crystal & symmetry & case & method & remark & result & expt. \\
\hline
Ti4FeNi & P4/mmm & - & PBEsol & - & elastic constant C33 219.5 GPa; elastic constant C44 72.11 GPa; Poisson's ratio (Hill average) 0.308; longitudinal speed of sound in a polycrystal 6.445 km/s; transverse speed of sound in a polycrystal 3.392 km/s; elastic Debye temperature 470.1 K & - \\
MgZn2O3 & P3m1 & +4.5% biaxial strain in the (0001) plane, other dimensions held & LMBJ & - & calculated band gap 3.08 eV & MgZn2O3 (alloy, P63mc): band gap = 3.99 eV (film, optical transmission) \\
TiAlH6 & R-3 & - & HSE06 & doubtful: a missing or small moment may come from starting with too little spin, or none; without LO-TO splitting & highest zone-center phonon 1902 cm⁻¹ & - \\
NaSnAlF$_{6}$ & P1 & - & AM05 & - & volume 14.4 Å³ per atom & - \\
cinnabar-type mercury selenide & - & - & vdW-DF3-opt1 & - & formation energy -0.16 eV per atom & HgSe (F-43m): formation enthalpy = -10.4 kcal/mol, or -0.225 eV/atom (298 K) \\
ZrNi$_{4}$Au & F$\bar{4}$3m & - & PET-OMat-S (machine-learned potential) & without LO-TO splitting & highest zone-center phonon 361 cm⁻¹ & - \\
CaZrTeO$_{6}$ & P312 & - & PET-MAD-S 1.6 (machine-learned potential) & without LO-TO splitting & highest zone-center phonon 685 cm⁻¹ & - \\
Fe3InAl2 & P4/mmm & - & PET-OMat-S (machine-learned potential) & - & elastic constant C44 74.72 GPa; Poisson's ratio (Hill average) 0.262; longitudinal speed of sound in a polycrystal 5.253 km/s; transverse speed of sound in a polycrystal 2.982 km/s; elastic Debye temperature 414.2 K & - \\